With r2SCAN, we obtain for Au2Ca (space group P6/mmm) a volume per atom of 22.6 Å3/atom. As measured, Au2Ca (Imma) has a volume of 21.88 Å³/atom (diffraction).
Calculations on ZnAgLa2 (space group Fm-3m) with r2SCAN yield a volume per atom of 27.3 Å3/atom.